DFT results

formula, symmetry, system, functional, remark, calculated band gap [eV], measured
GeBiSbTe4, -, two-dimensional crystal, r2SCAN+rVV10, -, 0.6, -
orthorhombic FeMnPdNi, Pmmm, -, LDA (VWN), -, 0.0, -
trigonal LiGaS2, P-3m1, -, DFT-HSE06, -, 2.4, LiGaS2 (Pna21): band gap = 4.15 eV
orthorhombic CuGaSeS, I212121, (1+1) SL, B3LYP, -, 1.8, CuGaSeS (I-42d): band gap = 2.08 eV (experimental value quoted from Samanta)
Sb2Se3, -, "two-dimensional crystal, bilayer, 180° twist, Se above subsurface Se", DFT (LDA), -, 0.3, -
CuAu-ordered InGaP2, P-4m2, -, HSE06@PBE, -, 1.8, InGaP2 (phase not stated): band gap = 1.8 eV
CoCl2, -, two-dimensional crystal, DFT (LDA), -, 0.0, -
w-AlN, -, -, DFT-PBE, -, 4.0, "band gap = 6.0 eV (wurtzite, 300 K)"
tetragonal MnCuCdAl, P4mm, -, DFT-r2SCAN, -, 0.0, -
CsCl-type RbCl, -, -, DFT-HSE06, -, 6.1, "RbCl (NaCl type, Fm-3m): band gap = 8.2 eV"
hexagonal GaP, -, -, DFT-r2SCAN, -, 1.7, "GaP (wurtzite, P63mc): band gap = 2.13 eV (nanostructure, 4 K)"
monoclinic Sn4SSe3, Pm, -, TASK, -, 1.3, "Sn4SSe3 (alloy, Pnma): band gap = 0.94 eV (300 K)"
hexagonal AlSbO4, P63mc, -, MS2, -, 2.9, -
Bi2Te2S, -, "two-dimensional crystal, bilayer, 180° twist, Te on top of S", r2SCAN+D3(BJ), -, 1.0, -
WSeTe, -, "two-dimensional crystal, bilayer, 0° twist, Te atop Se", LDA (VWN), -, 0.8, -
HfGeSi2O8, Imm2, 1 + 1 superlattice, HSE06@PBE, -, 4.7, -
HfZr2MoC4, Cm, -, DFT-PBEsol, -, 0.0, -
monoclinic GaAlAsP, Pm, (1+1) SL, DFT (LDA), -, 1.0, -
orthorhombic Ge2N2O, Cmc21, -, DFT-r2SCAN, -, 3.4, -
BiSbTe3, -, "two-dimensional crystal, bilayer, parallel stacking, Te above subsurface Te", PBE+D3(BJ), -, 0.5, -
tetragonal SrBaHf2O6, P4/mmm, -, WC, -, 3.5, -
monoclinic AlInGa2Sb4, Pm, (1+1) SL, r2SCAN+rVV10, doubtful: so small a gap may close between the k-points, 0.1, -
monoclinic Zr2TaNbC2N2, Pm, (1+1) SL, DFT-PBEsol, -, 0.0, -
orthorhombic TaTiRu2Rh2Co2, Pmmm, (1+1) SL, DFT (LDA), -, 0.0, -